Simulation summary

Formula & Space group & System & Functional & Remark & Result & experiment \\
\hline
OsTc3N2 (osmium technetium nitride) & P63/mmc & (0001) surface & r2SCAN meta-GGA & - & specific surface energy 1.8 J/m² & - \\
AgSn3 intermetallic & Pmmm & - & r2SCAN meta-GGA & - & crystal density 7.76 g/cm3; formation energy ΔE_cp relative to the most competing phases 154 meV/atom; atomisation energy per atom 3.01 eV per atom; DOS at E_F 0.40 per eV per atom & - \\
Sr3Ta2O8 (strontium tantalum oxide) & I41/a & temperature: 300 & r2SCAN meta-GGA & - & four-phonon (4ph) share of scattering among the phonons responsible for heat transport at room temperature from the Peierls–Boltzmann equation in r2SCAN 4.7 %; phonon mean free path at which the normalized cumulative κ_L reaches 0.5 (BTE with r2SCAN, T = 300 K) 25.0 nm & - \\
KCaSiH3Br2 & Pna21 & - & HSE06 hybrid DFT & - & heat of formation -0.9 eV per atom & - \\
InAs (indium arsenide) & - & - & r2SCAN+rVV10 & - & bulk modulus K 60 GPa & bulk modulus 59.2 GPa (4-coordinated) \\
scrutinyite (PbO2) & - & - & r2SCAN meta-GGA & - & volume per atom 14 Å³ per atom & volume 13.49 Å³/atom (diffraction) \\
LiSm3SiS7 & P63 & - & HSE06 hybrid DFT & 4f moments left out & net magnetization 0.0 μ_B/atom & - \\
Ra4ZrTi2SnO12 & P63mc & - & HSE06 hybrid DFT & - & net magnetization 0.0 μ_B/atom & - \\
Nd2BiHfO4 (neodymium bismuth hafnium oxide) & P4/mmm & - & r2SCAN meta-GGA & - & transparency bandwidth above the lowest plasmon energy 1.01 eV; hyperbolic window width ΔE 1.69 eV; chroma C* 35; CIELAB lightness 45; color coordinate a* 35; CIELAB yellow-blue coordinate b* -3 & - \\
KCdBSe3(001) slab & Cc & - & r2SCAN+rVV10 & - & specific surface energy 0.3 J/m² & - \\
Ba2FeWO6 & I4/mmm & - & r2SCAN+U & - & heat of formation -2.7 eV per atom & - \\
orthorhombic MgGeN2 & Pna21 & - & r2SCAN+rVV10 & - & largest eigenvalue of κ_lat (r2SCAN, phonon BTE, T = 300 K) 68.74 W/(m K) & - \\
MgAgGa & Pnma & (210) surface & r2SCAN meta-GGA & - & work function 4.1 eV & - \\
FeRh3O6 & R3 & - & r2SCAN+U & - & volume per atom 11 Å³ per atom & - \\
Co4Sn3Ge3Te6 & R-3 & temperature: 300, bands: hse06, carriers: electrons, doping: 19 & strained cells' stresses (r2SCAN) & - & longitudinal elastic constant c_l (input to AMSET) 161 GPa & - \\
Li2MgB2 (lithium magnesium boride) & R-3m & spin-orbit: if heavy & linear response in r2SCAN & - & dimensionless e-ph coupling constant 0.45 & - \\